Computed values

Crystal & Space group & Case & Functional & Remark & Result & lab value \\
\hline
SnHf2 & I4/mcm & - & LDA & - & volume 20.9 Å3/atom & - \\
NbSc2B6 & P6/mmm & - & HSE06 & - & theoretical electronic band gap 0.00 eV & - \\
SnSc2Se & R-3m & cell parameters taken from Sc2GeSe & MACE-MPA-0 (machine-learned potential) & without LO-TO splitting & maximum zone-center phonon frequency (no LO-TO splitting) 238 cm⁻¹ & - \\
Ba2SrCl6 & P-62m & - & PBE0-1/3+SOC & - & theoretical electronic band gap 7.05 eV & - \\
W2Ta2Si7Ge & I4mm & - & AM05 & - & ΔEf -0.49 eV atom⁻¹ & - \\
Mg4Rb2KCsSb4 & I4mm & - & r²SCAN+D3(BJ) & - & average ε∞ 6.618; static refractive index n(0) averaged over directions 2.572 & - \\
InGaAl3As5 & Imm2 & - & r2SCAN & - & total (electronic + ionic) dielectric constant 11.7 & - \\
Si3C2 & Cm & - & LDA & - & theoretical electronic band gap 0.00 eV & - \\
RuIrCu & P4/nmm & - & PET-OMat-S (machine-learned potential) & - & volume 13.5 Å3/atom & - \\
rhombohedral graphite (C) & - & biaxial ε∥ = -0.8%, (0001) plane & rSCAN & - & theoretical electronic band gap 0.00 eV & unstrained C (diamond, Fd-3m): band gap = 5.5 eV (bulk) \\
HgAu2SiSSe3 & Cm & - & r2SCAN & - & cell parameter a 8.804 Å; b lattice parameter 7.926 Å; c lattice constant 7.280 Å; D_calc 7.288 g cm⁻³; mean NN distance 2.319 Å; β angle of the conventional unit cell 126.9 deg & - \\
Zn2Ag4Si2Se5S3 & P1 & - & PBEsol & - & Hill shear modulus 19.58 GPa; E_VRH 53.22 GPa; maximum zone-centre vibrational frequency of the computational cell 484.0 cm⁻¹; Ag2ZnSiS4–Ag2ZnSiSe4 mixing energy (Pc endmembers as reference) -1.427 meV atom⁻¹; polycrystalline Poisson's ratio ν (Hill average) 0.359; isotropic aggregate VP 4.140 km/s & - \\
C15 Ir2Y & - & - & rMS-RPBEl & - & ΔEf -0.79 eV atom⁻¹ & formation enthalpy = -178.2 kJ/mol (powder, direct synthesis calorimetry at 1473 K) \\
Ga2MgSiAs4 & I-42m & - & MGGAC & - & theoretical electronic band gap 1.98 eV & - \\
BaMgAg2In & I-4m2 & - & r2SCAN & - & volume 26.6 Å3/atom & - \\
PdFrH & Cmcm & - & PET-MAD-S 1.6 (machine-learned potential) & - & lowest Γ-point phonon frequency excluding acoustic modes (imaginary reported as negative) 31.85 cm⁻¹ & - \\
AlB2-type HfB2 & - & -1.5% [11-20] uniaxial strain & TPSS & - & volume 9.7 Å3/atom & unstrained HfB2 (P6/mmm): volume = 9.90 Å³/atom (diffraction) \\
BaSr3Mg2P4 & Cm & - & PBEsol & - & direction-averaged hole mass mh (harmonic mean) 0.514 m_0; maximum zone-centre vibrational frequency of the computational cell 319.6 cm⁻¹ & - \\
SnSeS4 & P2/m & at a pressure of 2 GPa & optB88-vdW & without LO-TO splitting & maximum zone-center phonon frequency (no LO-TO splitting) 329 cm⁻¹ & - \\
wolframite-type MoMgO4 & - & - & LDA & - & ΔEf -2.69 eV atom⁻¹ & MoMgO4 (C2/m): formation enthalpy = -329.9 kcal/mol, or -2.384 eV/atom (298 K) \\
BiAlCd2O6 & R3 & - & HSE06 & without LO-TO splitting & maximum zone-center phonon frequency (no LO-TO splitting) 691 cm⁻¹ & - \\
AlSbSiS & P3m1 & - & RPA@r²SCAN & - & ΔEf -0.49 eV atom⁻¹ & - \\
BiTa2Cs3O9 & P-3m1 & - & PBEsol & - & electron effective mass 0.43 m_0 & - \\
NiMoTi & Fmmm & - & WC & - & theoretical electronic band gap 0.00 eV & - \\
MoTa2V3C6 & P4mm & - & vdW-DF2 & - & average DOS within approximately ±0.4 eV of the Fermi level 0.513 states/eV per atom & - \\
ZrTi2S5Se & P3m1 & - & HSE06+D3(BJ) & - & theoretical lowest direct bandgap 0.523 eV; Hill shear modulus 36.71 GPa; E_VRH 87.80 GPa; C11 154.6 GPa; C12 29.57 GPa; C13 11.81 GPa & - \\
GaNaFr2F6 & Fm-3m & - & LDA+SOC & - & theoretical lowest direct bandgap 5.018 eV & - \\
Cs3KLi4O4 & P1 & - & HSE12s & - & theoretical electronic band gap 2.93 eV & - \\
NbLi5O5 & C2/m & - & r2SCAN & - & ΔEf -2.45 eV atom⁻¹ & - \\
ZnMgO2 & Pmmn & ε_biax = +1.5% in the (100) plane, all other strains zero & r2SCAN & - & mean NN distance 2.121 Å; minimum first-shell distance around O 2.112 Å; maximum distance from O to its first-shell neighbors 2.164 Å & - \\
Sc6Pd3LiAg2 & Immm & - & SevenNet-0 (machine-learned potential) & - & aggregate shear-wave velocity VS 1.427 km/s; elastic-constant Debye temperature TD 180.7 K & - \\
CaC4S4 & I41/amd & - & r2SCAN & - & lowest Γ-point phonon frequency excluding acoustic modes (imaginary reported as negative) -45.79 cm⁻¹; average ε∞ 5.031; static refractive index n(0) averaged over directions 2.243 & - \\